Calculated properties

Cu2SiS2Se [Imm2, orthorhombic]
functional: DFT-HSE06
m_e*: 0.34 m_e

Ti3Fe2Ga3 intermetallic [P-62m, hexagonal]
functional: DFT-PBEsol
remark: without LO-TO splitting
ω_max(Γ): 282 cm^-1

Hf2SbS [R3m]
functional: DFT-PBEsol
ΔH_f: -1.0 eV per atom

K3BAsP [Cc, monoclinic]
functional: DFT-r2SCAN
mean nearest-neighbor distance d_NN(P): 1.762 Å
mean nearest-neighbor distance d_NN(As): 1.876 Å

Al2CuAgS2Te2 [C2, monoclinic]
functional: DFT-PBEsol
ΔH_f: -0.5 eV per atom

CdSnZn2Te4 [I-4]
functional: r2SCAN+D3(BJ)-ATM
atomic volume: 34 A^3/atom

MgTiRhGa intermetallic [F-43m, cubic]
functional: DFT-PBEsol
hole effective mass m_h* harmonically averaged over directions: 0.922 m_e
G_Hill: 52.97 GPa
Hill-averaged Young's modulus: 141.5 GPa
elastic stiffness c11: 168.6 GPa
elastic stiffness c12: 130.3 GPa

GaInB2P4 [Amm2, orthorhombic]
functional: AM05
atomic volume: 17 A^3/atom

Ca2GeTe2F2 [P-4m2, tetragonal]
functional: DFT-PBEsol
m_e*: 1.65 m_e

H2AsPZrO6 [P3m1]
functional: DFT (LDA)
remark: doubtful: the cell and its end members may not have kept one structure
alloy formation enthalpy from the P-3m1 parent compounds H2P2ZrO6 and H2As2ZrO6: 1.804 meV atom⁻¹

MnPd2In [Fm-3m], at 10 GPa
functional: DFT-PBEsol
density of electronic states g(E) within roughly 0.2 eV on either side of the Fermi level: 0.465 states/eV per atom
average Fermi velocity: 6.790 10⁵ m/s
spin polarization near the Fermi level: -22.82 %
largest on-site spin moment: 3.752 Bohr magnetons
lab value: MnPd2In (Fm-3m) at ambient pressure: ordered moment 4.3 μB (powder, for Mn, neutron diffraction)

ZrSi2C3 [Imm2]
functional: DFT-PBEsol
atomic volume: 12 A^3/atom